First-principles data

| crystal | symmetry | case | measured | theory | remark | result |
|---|---|---|---|---|---|---|
| PbS2 | P-3m1 | - | - | r²SCAN+rVV10 | - | net magnetic moment μ 0.0 μ_B/atom |
| MgAl2SiN4 | Pc, monoclinic | (010) facet | - | DFT-r2SCAN | on (010), C next to Al, H to N | energy of dissociatively adsorbed CH4 with adjacent fragments, using the r²SCAN functional -1.37 eV |
| copper hafnium iodide (Cu2HfI6) | Pc, monoclinic | - | - | r²SCAN+rVV10 | - | exfoliation energy 12.3 meV/Å² |
| MgSnN2 (magnesium tin nitride) | Pna21, orthorhombic | - | MgSnN2 (alloy, Fm-3m): band gap 2.3 eV | DFT-HSE06 | - | computed energy band gap 2.3 eV |
| W-Mn-Pt compound W7Mn2Pt3 | P4/mmm, tetragonal | - | - | DFT-r2SCAN | - | heat of formation -0.1 eV per atom |
| TmCu3I3Br3 | P-31m | - | - | DFT-HSE06 | 4f levels left out | computed direct band gap 3.10 eV; bandgap calculated with spin–orbit coupling (SOC) 2.57 eV |
| sodium bismuth telluride (NaBiTe2) | Fd-3m, cubic | - | - | r²SCAN+rVV10 | - | ρ 6.30 g cm⁻³; energy above the convex hull of competing phases -60 meV/atom; atomization energy per atom 2.81 eV per atom |
| trirutile zinc tantalate | - | - | ZnTa2O6 (Pbcn): band gap 4.36 eV | QSGW | - | computed energy band gap 5.9 eV |
| V-Pt compound V3Pt4 | I4/mmm, tetragonal | - | - | DFT-r2SCAN | - | site magnetic moment (max.) 1.08 μB; net magnetization 0.00 T; magnitude of the spin polarisation P at the Fermi energy 0.00 %; energetic preference for ferromagnetism over the lowest-lying alternative ordering -41 meV per magnetic atom |
| InAlO3 | C2/c | - | - | HISS | - | computed bandgap energy E_g from HISS 5.13 eV; computed difference between the lowest direct and fundamental band gaps (E_dir − E_g) in HISS 0.19 eV |
| GdCu18In8Ga9O36 | P-3m1, trigonal | - | - | DFT-r2SCAN | - | V/N 12 Å^3/atom |
| LiHCO3 (lithium hydrogen carbonate) | P21/c, monoclinic | - | - | r²SCAN+rVV10 | - | ρ 2.32 g cm⁻³; energy above the convex hull of competing phases -16 meV/atom; atomization energy per atom 5.02 eV per atom |
| ScAlO3 (scandium orthoaluminate) | P63cm, hexagonal | ion: Cu, by: interstitial, directions: 1 | - | a search for hops corrected in HSE06 (with a learned potential, which alone relaxed some or all structures) | here with no correction for the supercell's size | copper interstitial migration energy along the most favorable pathway (HSE06) 0.74 eV |
| Ti5Nb4Pt6B18 | R-3m | (0001) surface | - | DFT-r2SCAN | - | vacuum work function 5.5 eV |
| Tl2Si4O9 | P63/m, hexagonal | - | - | DFT-HSE06 | - | computed direct band gap 4.42 eV |
| gadolinium copper tantalum oxide (Gd7Cu16TaO32) | P1, triclinic | - | - | r²SCAN+U | - | shear modulus 62 GPa; E-modulus 164 GPa |
| Cd2SCl2 | P-3m1, trigonal | - | - | HSE06+D3 | - | net magnetic moment μ 0.0 μ_B/atom |
| silver aluminum tin selenide (AgAlSnSe4) | I-4, tetragonal | (112) facet, different surface termination | - | DFT-r2SCAN | may be polar | surface energy γ 0.6 J/m² |
| Ca2SiS4 (calcium thiosilicate) | P21, monoclinic | - | - | DFT-r2SCAN | - | bulk modulus 43 GPa |
| NaScSi2O6 pyroxene | - | - | - | DFT-PBEsol | - | shear modulus 59 GPa; E-modulus 149 GPa |
| Li2Ga2GeS6 | Fdd2, orthorhombic | (011) facet | - | DFT-r2SCAN | - | surface energy γ 0.4 J/m² |
| nickel copper nitride (Ni6Cu2N) | Fm-3m, cubic | - | - | DFT-r2SCAN | - | net magnetic moment μ 0.0 μ_B/atom |
| Hg2Cd2Te3Se | Pmm2, orthorhombic | (001) facet | - | r²SCAN+rVV10 | - | surface energy γ 0.2 J/m² |
| scandium chromium oxide (Sc7CrO12) | C2/c, monoclinic | (11-1) facet | - | DFT-r2SCAN | - | ionization potential 5.2 eV |